Q: What does r2SCAN give for 33R-SiC (space group R3m) (+1% biaxial strain in the (11-20) plane) (remark: without LO-TO splitting)?
A: The ω<sub>max</sub>(Γ) is 944 cm-1.
In experiments on unstrained SiC (3-layer polytype, F-43m), the highest zone-centre phonon is 795 cm⁻¹ (Raman).

Task: estimate the r2SCAN result for Mg2LiInS4 (space group I-42m) (remark: without LO-TO splitting).
Answer: ω<sub>max</sub>(Γ) 365 cm-1

Task: estimate the optB88-vdW result for rocksalt InSe (space group Fm-3m, #225) ((001) in-plane biaxial strain of +2.25%) (remark: doubtful: the k-mesh, or the interpolation on it, may be too coarse; without LO-TO splitting).
Answer: ω<sub>max</sub>(Γ) 122 cm-1
As measured, unstrained InSe (γ (3R), R3m) has a highest zone-centre phonon of 225 cm⁻¹ (single crystal, A1 nonpolar mode, Raman scattering).

Task: estimate the r2SCAN result for MgCuAl<sub>4</sub> (space group C2/m, #12) (remark: without LO-TO splitting).
Answer: ω<sub>max</sub>(Γ) 355 cm-1

Task: estimate the PBEsol result for KCuH<sub>2</sub> (space group C2/m, #12) (uniaxially strained by +1% along [001]) (remark: without LO-TO splitting).
Answer: ω<sub>max</sub>(Γ) 1384 cm-1

Task: estimate the PBEsol result for SrLaCdIn (space group F-43m, #216) (remark: without LO-TO splitting).
Answer: ω<sub>max</sub>(Γ) 121 cm-1

Q: What does PBEsol give for BaSrAu<sub>2</sub>P<sub>2</sub> (space group P-3m1, #164) (at the lattice parameters of BaSrAg<sub>2</sub>P<sub>2</sub>) (remark: without LO-TO splitting)?
A: The ω<sub>max</sub>(Γ) is 201 cm-1.

Q: What does PBEsol give for Ba<sub>2</sub>LaZrO<sub>6</sub> (space group C2/m, #12) (uniaxial ε_[010] = -2.4%, ε<sub>⊥</sub> = 0) (remark: without LO-TO splitting)?
A: The ω<sub>max</sub>(Γ) is 691 cm-1.

Q: What does PBEsol give for PtNiGe<sub>2</sub>Si<sub>2</sub> (space group R-3m, #166) (uniaxially strained by +2.4% along [0001]) (remark: without LO-TO splitting)?
A: The ω<sub>max</sub>(Γ) is 289 cm-1.

Q: What does PET-OMat-S (machine-learned potential) give for CaRhP (space group P-6m2, #187) (remark: without LO-TO splitting)?
A: The ω<sub>max</sub>(Γ) is 363 cm-1.

Q: What does r2SCAN give for wurtzite MgTe (+3% shear, axes [11-20] and [0001]) (remark: without LO-TO splitting)?
A: The ω<sub>max</sub>(Γ) is 266 cm-1.

Task: estimate the r2SCAN result for CsNbO3 (space group R3m) (remark: without LO-TO splitting).
Answer: ω<sub>max</sub>(Γ) 682 cm-1